First-principles data

| Crystal | Symmetry | Case | Theory | Remark | Result | expt. |
|---|---|---|---|---|---|---|
| Ag2KSbS3 | P-1, No. 2 | - | DFT (PBE) | - | cell volume per atom 26.0 Å3/atom | volume = 24.70 Å³/atom (293 K, diffraction) |
| Sr2V3O18Se5 | Pnma, No. 62 | - | r2SCAN+D3 | - | a 16.612 Å; b-axis lattice constant 10.626 Å; cell parameter along the c axis 9.021 Å | a = 16.921, b = 10.644, c = 9.059 Å (293 K, diffraction, on the paper's own axes) |
| NdB4 | P4/mbm, No. 127 | - | DFT (r2SCAN) | - | cell volume per atom 10.8 Å3/atom | volume = 10.56 Å³/atom (diffraction) |
| orthorhombic GaLiSe2 | - | - | DFT (r2SCAN) | - | calculated minimum direct band gap 2.73 eV | band gap = 3.65 eV (single crystal, 298 K) |
| IrNb3 | Pm-3n, No. 223 | - | PBE+D3 | - | compressional wave velocity vp 5.74 km s⁻¹; shear wave velocity 3.08 km s⁻¹; ΘD 396 K | Debye temperature = 409 K (polycrystal, calorimetric, low-temperature specific heat) |
| MnBaO3 | P6_3mc, No. 186 | - | revTPSS | in its own antiferromagnetic order | magnetization M 0.00 μ_B/atom | - |
| CdBiO2Cl | P2_1/m, No. 11 | on the r2SCAN+rVV10 structure | PBE0 | - | calculated minimum direct band gap 4.99 eV | - |
| double perovskite Ba2MgWO6 | Fm-3m | - | vdW-DF-cx | - | calculated minimum direct band gap 2.97 eV | - |
| beta-HfB2O5 | - | - | r2SCAN+D3 | - | ΔEf -3.07 eV per atom | - |
| GdLiF4 | I4_1/a, No. 88 | - | vdW-DF2 | - | ΔEf -4.04 eV per atom | - |
| covellite CuS | P63/mmc | - | SCAN | - | ΔEf -0.27 eV per atom | formation enthalpy = -53 kJ/mol, or -0.275 eV/atom (hexagonal) |
| orthorhombic PtSi | - | - | AM05 | - | a 5.571 Å; b-axis lattice constant 3.591 Å; cell parameter along the c axis 5.910 Å | a = 5.61, b = 3.6, c = 5.95 Å (powder, X-ray diffraction, on the paper's own axes) |
| AlGdO3 perovskite | Pnma, No. 62 | - | optB88-vdW | - | C33 367 GPa; C44 136 GPa; C66 150 GPa | - |
| alpha-PdTi | - | - | r2SCAN+rVV10 | - | ΔEf -0.55 eV per atom | - |
| beta-NaFeO2-type GaLiS2 | - | - | r2SCANh | - | cell volume per atom 20.0 Å3/atom | volume = 19.90 Å³/atom (diffraction) |
| Pb5S2I6 | C2/m, No. 12 | - | hybrid DFT (HSE06) | - | a 14.964 Å; b-axis lattice constant 4.487 Å; cell parameter along the c axis 14.933 Å; angle between the a and c axes 98.81 deg | a = 14.338, b = 4.437, c = 14.552 Å (single crystal, single-crystal X-ray diffraction, on the paper's own axes) |
| Ti2LiO4 spinel | - | - | DFT (r2SCAN) | the same as without the splitting, since it is a metal in r²SCAN | ω_max(Γ) with LO-TO splitting 639 cm⁻¹ | - |
| hcp Gd | P6_3/mmc, No. 194 | - | BLYP | - | C33 65.8 GPa; C44 18.1 GPa; C66 20.1 GPa | C33 = 71.23 GPa (quoted from Palmer), C44 = 20.8 GPa (single crystal) |
| RhSb3 | Im-3, No. 204 | - | hybrid DFT (HSE06) | - | C33 204 GPa; C44 56.2 GPa; C66 56.2 GPa | - |
| wolframite-type WZnO4 | - | - | r2SCAN+D3 | - | compressional wave velocity vp 5.54 km s⁻¹; shear wave velocity 2.72 km s⁻¹; ΘD 407 K | - |
| natisite-type TiLi2GeO5 | - | - | r2SCAN+D3 | - | a 6.591 Å; cell parameter along the c axis 4.381 Å | a = 6.611, c = 4.437 Å (X-ray powder diffraction) |
| 2H-WSe2 | P63/mmc | - | HSEsol | - | calculated minimum direct band gap 2.09 eV | smallest direct gap = 1.69 eV (0 K, reflectance of the A exciton) |
| Ni2YB2C | I4/mmm, No. 139 | - | vdW-DF3-opt2 | - | a 3.527 Å; cell parameter along the c axis 10.350 Å | a = 3.526 Å (diffraction) |
| W2BiSmO9 | Pnma, No. 62 | - | DFT (r2SCAN) | - | ΔEf -2.50 eV per atom | - |